ordered MgZr₀.₅Ti₀.₅S₃ [R3, #146], uniaxial strain ε = -1% along [112̄0] / HSEsol / calculated Eg^dir: 2.271 eV
2H-WSe₂ / GW (G0W0 from PBE) (remark: doubtful) / calculated Eg^dir: 1.628 eV [experiment: smallest direct gap = 1.78 eV (2H, single crystal, 117 K, A exciton series limit, n = 2 to 5, thickness above 200 nm, exciton absorption series)]
Ba1 Hf1 O6 Pb1 Zr1 [I4̄, #82] / r²SCAN / calculated Eg^dir: 3.932 eV
Li2TaNbO6 [R3], +2.4% biaxial strain in the (0001) plane / GW (G0W0 from PBE) / calculated Eg^dir: 5.098 eV
ordered W₀.₇₅Mo₀.₂₅Se₂ [P6̄m2, #187], uniaxial strain ε = +1% along [112̄0] / HSE06@PBE / calculated Eg^dir: 1.854 eV
F6 In1 Na3 [Fm3̄m, #225], at a pressure of 10 GPa / r²SCAN / calculated Eg^dir: 6.073 eV
S1 Sb2 Se1 Te1 [R3m, #160], +1.5% (0001) biaxial strain, out-of-plane dimension fixed / PBE0@PBE / calculated Eg^dir: 1.129 eV
ordered Sn₀.₅Ge₀.₅S₀.₅Se₀.₅ [P2₁/m, #11], -0.5% isotropic strain within the (001) plane / HSE06@PBE / calculated Eg^dir: 1.241 eV
Cd1 Se3 Zn2 [P3m1, #156], P3m1 ordering, 33% unlike pairs / HSE06@PBE / calculated Eg^dir: 1.675 eV
SiCl3 [C2/m] / SCAN / calculated Eg^dir: 5.441 eV
baddeleyite-type TiO₂ [P2₁/c, #14] / GW (G0W0 from PBE) / calculated Eg^dir: 3.634 eV [experiment: TiO2 (anatase, I41/amd): smallest direct gap = 3.5 eV]
ordered Zr₀.₇₅Ti₀.₂₅O₂ [Pm3̄m, #221] / HSE / calculated Eg^dir: 3.212 eV
hexagonal GeSb₄Te₇, -1.2% isotropic strain within the (0001) plane / rev-vdW-DF2 / calculated Eg^dir: 0.185 eV
Ga5P2As3 [Imm2], +1% uniaxial strain along [010] / HSE06@PBE / calculated Eg^dir: 1.735 eV [experiment: unstrained GaAs0.6P0.4 (alloy, F-43m): band gap = 1.91 eV (300 K)]
Bi2 Te3, 2D sheet / LAK / calculated Eg^dir: 1.523 eV
Li4Br3Cl [Pm-3m], +2.25% shear strain between [001] and [110] / r²SCAN / calculated Eg^dir: 6.055 eV